Simulation summary

SiGe5N8 (Pm), +2.4% biaxial strain in the (001) plane, other dimensions held | PBEsol | electron band mass: 0.25 mₑ
eta2-AlCu | r2SCAN | DOS near E_F (about ±0.2 eV): 0.196 states/eV per atom | ΔE relative to P-1: 0.49 meV atom⁻¹
TaNb2VO10 (#6), -2.4% [010] uniaxial strain | PET-OMat-S+D3(BJ) (machine-learned potential) | V/N: 13.7 Å^3/atom
SnPtTe4 (P2/m), -3% biaxial strain in the (010) plane, other dimensions held | LDA | strain energy per atom: 24.30 meV atom⁻¹ | ⟨σ_∥⟩ (tension positive): -5.396 GPa
NaCl-type tin antimonide, [111] axis strained by +2%, remaining dimensions unchanged | PBE | calculated band gap E_g: 0.00 eV [expt.: unstrained SnSb (alloy, R-3m): band gap 0 eV (metallic, no gap)]
Cu3PAs (P-6m2) | PBEsol | formation energy per atom: 0.21 eV/atom
ordered Sn0.2Si0.8C (#8) | PBEsol | hole eff. mass (directional harmonic avg.): 0.621 mₑ
Cd6Te5Se (#157), (0001) plane strained biaxially by +1.6% | PBE | lattice strain perpendicular to the (0001) planes: -1.182 %